Computed values

[PBE] Ga5Al2P2As5 (R3m), -1.5% uniaxial strain along [1-100]: mean atomic volume = 23 Å³ per atom
[MACE-MPA-0 (machine-learned potential)] α-Si3N4 (P31c), -0.75% biaxial strain in the (0001) plane: mean atomic volume = 11 Å³ per atom; vs measured: unstrained Si3N4 (P31c): volume 10.49 Å³/atom (diffraction)